tetragonal SrAg$_2$Si$_2$ (space group I4/mmm, #139) was studied in revPBE, where its formation energy per atom equals -0.3 eV atom⁻¹.
orthorhombic SnSi$_2$Ge$_3$ (space group C222, #21) was studied in GGA-PBE, where its hole effective mass (harmonic mean over directions) equals 0.095 mₑ.
Within GGA-PBE, tetragonal Ho$_4$Ni$_3$Al$_{16}$ (space group P4/mmm, #123) is found to have a V/N of 18 Å³ per atom.
Eu3Cu3Bi4 (space group I-43d) was studied in PBE+U, where its formation energy per atom equals -0.4 eV atom⁻¹.
Within EAM (force field), orthorhombic Fe$_2$CuNi$_5$ (space group Pmmm, #47) (+1% biaxial strain in the (001) plane) is found to have an E$_{strain}$ of 0.951 meV per atom and a mean in-plane normal stress in the tension-positive convention of 1.285 GPa.
Within GGA-PBE, an ultrathin sheet of germanium monosulfide (GeS) (-1.2% biaxial strain in its plane) (remark: doubtful: it relaxed to a cell whose proportions differ from the given one's by over 8%) is found to have an ionisation energy of 4.9 eV.
Within r²SCAN, TiNbCu2 (space group P4mm) is found to have a formation energy per atom of 0.0 eV atom⁻¹.
Within GGA-PBE, cubic gallium antimonide (on the lattice of GaBi) is found to have a Hill shear modulus of 24.46 GPa, an E$_{Hill}$ of 56.28 GPa, a second-order elastic constant C$_{11}$ of 51.94 GPa, a second-order elastic constant C$_{44}$ of 29.14 GPa, a Poisson's ratio (Voigt–Reuss–Hill average) of 0.150 and a polycrystalline longitudinal sound velocity of 3.576 km/s. In experiments on unstrained GaSb (F-43m), the shear modulus is 34.2 GPa (isotropic average of measured elastic constants), the C44 is 43.22 GPa (single crystal, 300 K) and the longitudinal speed of sound is 4.26 km/s (298 K). In experiments on unstrained GaSb (cubic, F-43m), the Young's modulus is 76 GPa (298 K) and the C11 is 88.5 GPa (298 K). In experiments on unstrained GaSb (sphalerite, F-43m), the Poisson's ratio is 0.3.
Within MACE-MPA-0 (machine-learned potential), GeSi5C6 (space group P3m1) is found to have a formation energy per atom of -0.2 eV atom⁻¹.
Within GGA-PBEsol, Ba8As4OH2 (space group I4/mmm) is found to have a lowest zone-centre optic mode frequency (negative when imaginary) of -148.7 cm^-1.
Sr2ZrPbO6 (space group Fm-3m) was studied in GGA-PBEsol, where its crystallographic density D$_x$ equals 6.541 g cm⁻³, its average nearest-neighbor distance equals 2.234 angstrom, its lattice parameter a equals 8.332 angstrom and its average nearest-neighbor distance at the 12-coordinate Sr site equals 2.946 angstrom.
NaLaHf2O6 (space group P4/mmm) was studied in LDA (VWN) (remark: doubtful), where its hole effective mass (harmonic mean over directions) equals 1.681 mₑ.
Within GGA-PBE, orthorhombic MgCdZnO$_3$ (space group Imm2, #44) (+3% uniaxial strain along [100]) (remark: without LO-TO splitting) is found to have a maximum zone-center phonon frequency (no LO-TO splitting) of 514 cm^-1.
orthorhombic aluminum niobate (AlNbO$_4$) (space group Imm2, #44) (+2% biaxial strain in the (001) plane) was studied in GGA-PBE, where its lattice parameter a equals 3.897 angstrom, its b-axis lattice constant equals 6.151 angstrom, its length of lattice vector c equals 8.580 angstrom, its crystallographic density D$_x$ equals 2.969 g cm⁻³, its average nearest-neighbor distance equals 1.843 angstrom and its shortest Al–neighbor distance in the first coordination shell equals 1.794 angstrom.
Within PET-OMAD-S (machine-learned potential), LuGaO3 (space group P63/mmc) (+1% biaxial strain in the (0001) plane) (remark: without LO-TO splitting) is found to have a maximum zone-center phonon frequency (no LO-TO splitting) of 634 cm^-1.
Within r²SCAN+rVV10, rhombohedral MoSeTe (space group R3m, #160) is found to have a V/N of 23 Å³ per atom.
Within PBE+D3(BJ), tetragonal germanium disulfide (GeS$_2$) (space group P4$_2$/nmc, #137) (remark: without LO-TO splitting) is found to have a maximum zone-center phonon frequency (no LO-TO splitting) of 450 cm^-1.
hexagonal CsScCl$_3$ (space group P6$_3$/mmc, #194) (on the lattice of CsTiCl3) was studied in GGA-PBE, where its DOS within ~0.2 eV of E$_F$ equals 0.414 states/eV per atom.
Within r²SCAN, rhombohedral LiMoN$_2$ (space group R$\bar{3}$m, #166) (on the lattice of LiMoO2) is found to have a DOS within ~0.2 eV of E$_F$ of 0.368 states/eV per atom and an average Fermi velocity of 4.475 10⁵ m/s.
Within revTPSS, orthorhombic Ti$_2$Pd$_2$GeSi (space group Pmn2$_1$, #31) (on the lattice of Ti2Ni2GeSi) (remark: doubtful: the average over energy may be far from the value at the Fermi level itself, and can even change the other way) is found to have a DOS within ~0.4 eV of E$_F$ of 0.370 states/eV per atom.
Within PBE+U, RbMnTiF7 (space group Cmcm) is found to have a V/N of 15 Å³ per atom.
Within GGA-PBEsol, cubic BaTiO3 (space group Pm-3m) is found to have a CBM effective mass of 0.56 mₑ. Experiment gives BaTiO3 (P4mm) an electron mass of 6.5 m_e.
Within SevenNet-0 (machine-learned potential), orthorhombic HfNbTi$_2$O$_8$ (space group Cmm2, #35) is found to have a lowest zone-centre optic mode frequency (negative when imaginary) of 74.54 cm^-1.
Within GGA-PBE, FeSi-type manganese monosilicide is found to have a DOS within ~0.2 eV of E$_F$ of 0.605 states/eV per atom, a DOS spin polarization near E$_F$ of -54.59 % and a largest local magnetic moment (spin contribution) of 1.023 μ_B. When it is measured, the ordered moment is 0.4 μB (B20, for Mn, approximate, helical ordered state).
trigonal ordered MoS$_{0.25}$Se$_{1.75}$ (space group P3m1, #156) (-1.5% biaxial strain in the (0001) plane) was studied in PET-OMat-S+D3(BJ) (machine-learned potential), where its V/N equals 19 Å³ per atom.
rutile-type silica was studied in r²SCAN, where its Hill shear modulus equals 226.5 GPa, its E$_{Hill}$ equals 546.6 GPa, its second-order elastic constant C$_{11}$ equals 452.9 GPa, its second-order elastic constant C$_{12}$ equals 202.8 GPa and its second-order elastic constant C$_{13}$ equals 195.6 GPa. Experimentally, it has a shear modulus of 220 GPa (stishovite (rutile structure), 298 K, isotropic average), a Young's modulus of 536.16 GPa (stishovite, 298 K, isotropic aggregate average from single-crystal elastic constants), a C11 of 466 GPa (stishovite, Brillouin scattering), a C12 of 211 GPa (stishovite (rutile structure), 298 K) and a C13 of 203 GPa (stishovite (rutile structure), 298 K).
monoclinic GeSi$_5$ (space group Pm, #6) (+3.6% shear strain between [010] and [001]) was studied in GGA-PBE, where its hole effective mass (harmonic mean over directions) equals 0.198 mₑ.
ZnSnO3 (space group R32) (-1% biaxial strain in the (0001) plane) was studied in MACE-MPA-0 (machine-learned potential), where its V/N equals 12 Å³ per atom.
Within rigid-ion Morse (force field), rhombohedral Mg$_2$GeSiO$_6$ (space group R3, #146) (R3 order with 12% unlike pairs) is found to have an energy relative to the R3 ordering with 25% unlike pairs of 71.52 meV per atom.
Within GGA-PBE, rhombohedral ordered GeS$_{0.5}$Se$_{0.5}$ (space group R$\bar{3}$m, #166) is found to have a formation energy per atom of -0.2 eV atom⁻¹.
SnGeSi2O8 (space group P2/m) was studied in MACE-MPA-0+D3(BJ) (machine-learned potential), where its formation energy per atom equals -2.3 eV atom⁻¹.
Within SevenNet-l3i5 (machine-learned potential), tetragonal Ga$_3$AlSb$_2$As$_2$ (space group P$\bar{4}$m2, #115) is found to have a V/N of 27 Å³ per atom.